DFT results

AgCd2InS4 in I-42m (-1.5% biaxial strain in the (001) plane) was studied in hybrid DFT (HSE06), where its calculated band gap equals 1.82 eV. Within HSEsol, TiVTa2C4 in P2/m, no. 10 is found to have a calculated band gap of 0.00 eV. Within DFT (PBEsol), ordered K0.5Li0.5SnBr3 in R3, no. 146 is found to have a calculated band gap of 1.78 eV. In the lab, unstrained AlP (F-43m) shows a band gap of 2.45 eV (300 K). Within hybrid DFT (HSE06), zinc blende AlP in F-43m, no. 216 (-0.5% (110) biaxial strain) is found to have a calculated band gap of 2.27 eV. AcCuTeO6 in P312, no. 149 ([11-20]–[0001] shear strain: +1.2%) was studied in mBEEF, where its calculated band gap equals 1.10 eV. NiZnAl in Imma, no. 74 was studied in hybrid DFT (HSE06), where its calculated band gap equals 0.00 eV. Cr2Co in Fd-3m, no. 227 was studied in r²SCAN+rVV10, where its calculated band gap equals 0.00 eV. Sc2BiSe in R-3m (on the lattice of In2BiSe) was studied in rev-vdW-DF2, where its calculated band gap equals 0.00 eV. In experiments on BeO (wurtzite, P63mc), the band gap is 10.6 eV. Within r²SCAN0, beta-BeO is found to have a calculated band gap of 10.41 eV. Within DFT (LDA), W2Ge in P-3m1, no. 164 is found to have a calculated band gap of 0.00 eV. Zr3InB in Pm-3m, no. 221 was studied in r²SCAN+SOC, where its calculated band gap equals 0.00 eV. AsP3 in P-3m1, no. 164 was studied in HSE06+D3(BJ) (remark: doubtful: it relaxed to a cell whose proportions differ from the given one's by over 8%), where its calculated band gap equals 0.00 eV. Experiment gives unstrained PbO2 (β, P42/mnm) an optical gap of 1.7 eV. PbO2 in I41/amd, no. 141 (-1.5% (100) biaxial strain) was studied in hybrid DFT (HSE06), where its calculated band gap equals 0.83 eV. Within DFT (LDA), CdHgSSe in R3m is found to have a calculated band gap of 0.00 eV. HfGeSi2O8 in Immm, no. 71 was studied in WC, where its calculated band gap equals 2.05 eV. ordered Ga0.5Al0.5P0.5Sb0.5 in P-4m2, no. 115 (pressurized to 1.5 GPa) was studied in MN15, where its calculated band gap equals 2.24 eV. Within hybrid DFT (HSE06), CaTiF6 in Fm-3m, no. 225 is found to have a calculated band gap of 7.13 eV. Experiment gives CdS0.6Te0.4 (alloy) an optical gap of 1.54 eV (film, direct allowed transition, Tauc plot). ordered CdS0.6Te0.4 in I-4m2, no. 119 (uniaxial strain ∥ [001]: -0.75%) was studied in optB88-vdW, where its calculated band gap equals 0.35 eV. Within DFT (LDA), Cd2SnS4 in I-42m, no. 121 is found to have a calculated band gap of 1.35 eV. Within TPSSh, GeCO2Cl in C2/m (on the lattice of PbCO2Cl) is found to have a calculated band gap of 3.18 eV. ordered Ga0.25Al0.75As0.5P0.5 in P3m1, no. 156 was studied in HSE03, where its calculated band gap equals 1.95 eV. Within DSH, CaZn7S5Se3 in P3m1, no. 156 is found to have a calculated band gap of 2.95 eV. As measured, unstrained SrO (Fm-3m) has a band gap of 5.77 eV. rock salt SrO in Fm-3m, no. 225 (+1.6% (001) biaxial strain) was studied in DFT (PBEsol), where its calculated band gap equals 3.05 eV. Within hybrid DFT (HSE06), CdAlSbSe in R3m, no. 160 (same cell size and shape as CdAlSbS) is found to have a calculated band gap of 1.46 eV.